First-principles data

Within DFT (LDA), LaSi2NbO8 [I-4m2] is found to have a lattice constant a of 6.816 Å, a lattice constant c of 5.942 Å, a crystal density of 5.004 g cm⁻³, a mean nearest-neighbour (NN) spacing of 1.730 Å and an avg. distance from Si to its 4 NNs of 1.633 Å.
Within DFT-PBEsol, Zn substituting for Co (6-fold site) in YCo5 [P6/mmm] (10% Zn) is found to have a lattice constant a of 4.865 Å, a lattice constant c of 3.896 Å, an average of the 6 shortest interatomic distances from the doping site of 2.431 Å and a volume change per atom of 1.598 %.
Experimentally, TiFe2Sn (Fm-3m) has a = 6.065 Å (L2_1 full Heusler, 300 K, synchrotron powder XRD). Within DFT-PBEsol, L21 TiFe$_{2}$Sn is found to have a lattice constant a of 5.960 Å.
Within DFT-PBE, monoclinic NiCu$_{4}$ [C2/m] is found to have a lattice constant a of 8.432 Å, a lattice parameter b of 2.545 Å, a lattice constant c of 6.233 Å, a crystal density of 8.931 g cm⁻³, a mean nearest-neighbour (NN) spacing of 2.524 Å and a conventional unit-cell parameter β of 119.5 °.